We ran r2SCAN+rVV10 on tetragonal NNiSnSr [P4/nmm, #129] and found that its E$_{form}$ is -0.5 eV/atom.
When HgMgZnS2Se [Pm] is calculated with GGA-PBEsol, the mean atomic volume is 23 Å^3/atom.
When tetragonal hafnium monosulfide (HfS) [I4$_1$md, #109] is calculated with GGA-PBEsol, the frequency of the lowest Γ-point optical mode (negative values denote imaginary frequencies) is 127.3 cm-1.
When orthorhombic Cd$_2$S$_3$Se$_2$Zn$_3$ [Imm2, #44] is calculated with MACE-MPA-0+D3(BJ) (machine-learned potential), the incompressibility is 63 GPa.
When tetragonal AuInPd$_2$ [P4/mmm, #123] is calculated with DFT-LDA (remark: doubtful: it includes the strain energy of another functional's geometry), the E$_{form}$ is -0.4 eV/atom.
When cubic AlTa$_2$W [Fm-3m, #225] is calculated with LDA (VWN), the mean density of states in a window of roughly ±0.2 eV centred on E$_F$ is 1.130 states/eV per atom and the average Fermi velocity is 2.712 10⁵ m/s.
When TiAl3-type Pd3In [I4/mmm] (at 5 GPa) is calculated with HSE, the mean atomic volume is 16 Å^3/atom.
When trigonal As$_2$Li$_2$RbSc [P-3m1, #164] is calculated with GGA-PBEsol, the electron effective mass m* is 0.58 m₀.
We ran r2SCAN+rVV10 on Mg2Zn5O7 [R3m] and found that its mean atomic volume is 12 Å^3/atom.
When monoclinic CuGaO$_4$Sn$_2$ [C2/m, #12] (+3% axial strain along [001] at fixed cross-section) is calculated with HSE12s, the computed band gap E$_g$ is 2.1 eV.
When tetragonal S$_4$Sc$_3$ [I4/mmm, #139] ((100) plane strained biaxially by -1.6%) is calculated with PET-MAD-S 1.6 (machine-learned potential), the mean atomic volume is 19 Å^3/atom.
When monoclinic Al$_3$AsGaN$_3$ [Cm, #8] is calculated with GGA-PBEsol, the mean density of states in a window of roughly ±0.2 eV centred on E$_F$ is 0.096 states/eV per atom.
When monoclinic MoNbW$_4$ [C2/m, #12] (at a pressure of 6 GPa) is calculated with v2-sregTM, the mean density of states in a window of roughly ±0.2 eV centred on E$_F$ is 0.392 states/eV per atom.
We ran r2SCAN+D3(BJ) on monoclinic Ga$_3$In$_3$SSe$_5$ [Cm, #8] ((001) plane strained biaxially by +0.5%) and found that its frequency of the lowest Γ-point optical mode (negative values denote imaginary frequencies) is 46.75 cm-1.
We ran GGA-PBEsol on orthorhombic Co$_4$DyTi$_4$Y [Cmmm, #65] and found that its mean atomic volume is 16 Å^3/atom.
When monoclinic FeNb$_2$Ti$_2$V [C2/m, #12] is calculated with PET-OMat-S (machine-learned potential), the mean atomic volume is 16 Å^3/atom.
We ran HSE on cubic IrPt$_3$ [Pm-3m, #221] (at the lattice parameters of IrRh$_3$) (remark: doubtful) and found that its average Fermi velocity is 4.663 10⁵ m/s.
When monoclinic Cr$_2$N$_6$Ti$_3$V [C2/m, #12] is calculated with r²SCAN, the average nearest-neighbor distance around Cr (CN = 6) is 2.081 angstrom and the average nearest-neighbor distance around V (CN = 6) is 2.112 angstrom.
When monoclinic Ca$_2$GeS$_4$Sn [P2/m, #10] is calculated with HSE, the computed minimum direct energy gap is 1.780 eV.
When orthorhombic AlCuIrPt [Pmmm, #47] is calculated with OFR2, the mean density of states in a window of roughly ±0.2 eV centred on E$_F$ is 0.412 states/eV per atom and the average Fermi velocity is 4.114 10⁵ m/s.
We ran optB88-vdW on Rb4SnP2 [R-3m] and found that its computed band gap E$_g$ is 0.0 eV.
When tetragonal copper(II) oxide (CuO) [P4$_2$/mmc, #131] is calculated with WC, the mean atomic volume is 11 Å^3/atom. In experiments on CuO (C2/c), the volume is 9.85 Å³/atom (diffraction).
When W3Ta8Mo [Immm] (at 16 GPa) is calculated with HSE, the mean atomic volume is 16 Å^3/atom.
When monoclinic AgCuGeS$_2$Te [Cm, #8] is calculated with PET-MAD-S 1.6 (machine-learned potential), the frequency of the lowest Γ-point optical mode (negative values denote imaginary frequencies) is 38.60 cm-1.